SevenNet-l3i5 (machine-learned potential) run on chalcopyrite CuInSe2 finished: volume = 25.4 Å³ per atom; vs experiment: volume 24.26 Å³/atom (diffraction)
r2SCAN run on TiTaCN (R3m) finished: volume = 10.4 Å³ per atom